Q: What does DFT (PBEsol) give for the cerium nickel silicide Ce$_2$NiSi$_3$ (P$\bar{6}$m2) (under uniaxial strain of +1.5% in the [11$\bar{2}$0] direction)?
A: The c-axis lattice parameter is 7.854 angstrom, the density is 6.304 g cm⁻³, the mean NN distance is 2.540 angstrom, the minimum distance from Ce to its nearest neighbors is 2.963 angstrom, the maximum distance from Ce to its first-shell neighbors is 3.111 angstrom and the average transverse strain is -0.504 %.

Task: estimate the PET-MAD-S 1.6 (machine-learned potential) result for SiGe (P3m1) (+1% biaxial strain in the (10-10) plane) (remark: without LO-TO splitting).
Answer: maximum zone-center phonon frequency (no LO-TO splitting) 477 cm⁻¹
When Si0.5Ge0.5 (diamond-type random alloy, Fd-3m) is measured, the highest zone-centre phonon is 490 cm⁻¹ (film, 300 K, Raman scattering).